PBEsol predicts that Fe2YO (Imma) (under uniaxial strain of -1.5% in the [010] direction) has an atomic volume of 13.8 Å³/atom.
PBEsol gives ZrPt7 (Fm-3m) (under uniaxial strain of +1.5% in the [111] direction) an atomic volume of 15.6 Å³/atom.
PBEsol predicts that TiTa2Cu (P4mm) has an atomic volume of 15.8 Å³/atom.
AM05 predicts that AsTe2 (P-3m1) has an atomic volume of 27.1 Å³/atom.
optB86b-vdW predicts that USn (I41/amd) has an atomic volume of 24.3 Å³/atom.
rVV10 gives C7H8N4S (P21) (under 1 GPa) (remark: doubtful: the cell isn't fully relaxed) an atomic volume of 9.4 Å³/atom. Measurements on C7H8N4S (P21) at ambient pressure find a volume of 10.49 Å³/atom (296 K, diffraction).
PET-OMat-S (machine-learned potential) gives Al3BAs3Sb (Amm2) (under uniaxial strain of -2% in the [001] direction) an atomic volume of 22.2 Å³/atom.
SevenNet-l3i5 (machine-learned potential) gives Ba3SrMg4 (P4/mmm) (under uniaxial strain of -1.5% in the [001] direction) an atomic volume of 40.3 Å³/atom.
r2SCAN gives InAl2As3 (Imm2) an atomic volume of 24.5 Å³/atom.
HSE03 gives Mn5Mo2 (I4/mmm) (remark: doubtful) an atomic volume of 16.9 Å³/atom.
TPSS predicts that Y3Tl (Pm-3m) ((111) plane strained biaxially by -0.75%) has an atomic volume of 28.0 Å³/atom.
PBEsol gives Pt2Sn3 (P21/m) ((010) plane strained biaxially by +1.5%) an atomic volume of 22.4 Å³/atom. When unstrained Pt2Sn3 (P63/mmc) is measured, the volume is 21.08 Å³/atom (diffraction).
LDA gives ZrTi2SnS8 (C2/m) an atomic volume of 20.1 Å³/atom.
PBEsol predicts that Li2YScTe4 (P2/m) has an atomic volume of 26.2 Å³/atom.
MACE-MPA-0 (machine-learned potential) predicts that Zr3Si (Pmmn) has an atomic volume of 19.7 Å³/atom.
PBEsol predicts that Al4BAs4Sb (R3m) has an atomic volume of 22.3 Å³/atom.